Task: estimate the r2SCAN+D3(BJ) result for α-AgF2 (#61) (-3% [100] uniaxial strain, lateral dimensions fixed).
Answer: electronic density of states near the Fermi level (within about 0.4 eV) 0.544 states/eV per atom, elastic strain energy 4.292 meV/atom and uniaxial stress σ (positive in tension) -2.750 GPa

Q: What does MACE-MPA-0 (machine-learned potential) give for Hf3Al5 (Pmmm)?
A: The lowest zone-center optical phonon frequency (negative if imaginary) is 98.44 cm⁻¹.

Q: What does DFT (PBEsol) give for GeZrO4 (#115)?
A: The formation energy from the elements is -2.4 eV/atom.

Task: estimate the DFT-LDA result for ordered Bi2Se0.75S0.25 (#156).
Answer: electronic density of states near the Fermi level (within about 0.4 eV) 0.459 states/eV per atom

Task: estimate the LAK result for TiAl3N4 (#215).
Answer: volume per atom 11 Å³ per atom

Task: estimate the DFT-LDA result for IrPdGeSi (#31).
Answer: electronic density of states near the Fermi level (within about 0.2 eV) 0.191 states/eV per atom

Q: What does HSE06@PBE give for matlockite-type SrFCl?
A: The calculated bandgap is 7.4 eV.

Q: What does GLLB-SC give for alpha-quartz SiO2 (P3221)?
A: The calculated smallest direct gap is 9.918 eV.
Experiment gives SiO2 (P42/mnm) an optical gap of 8.75 eV (single crystal, 290 K, optical absorption threshold).

Q: What does DFT (PBEsol) give for GdIn (#221) (remark: doubtful)?
A: The electronic density of states near the Fermi level (within about 0.2 eV) is 0.738 states/eV per atom and the spin polarization near the Fermi level is -42.71 %.

Task: estimate the DFT (PBEsol) result for a two-dimensional (2D) nanosheet of CdF2.
Answer: formation energy from the elements -2.1 eV/atom

Task: estimate the DFT (PBE) result for GeSSe (#156) (remark: doubtful: it includes the strain energy of another functional's geometry).
Answer: formation energy from the elements -0.1 eV/atom

Task: estimate the HSE06@PBE result for beta-NaFeO2-type MgSiN2 (+1% strain applied along the [100] axis).
Answer: calculated bandgap 5.3 eV
Experiment gives unstrained MgSiN2 (wurtzite-type superstructure, orthorhombic, Pna21) a band gap of 5.6 eV (powder, X-ray absorption and emission spectroscopy).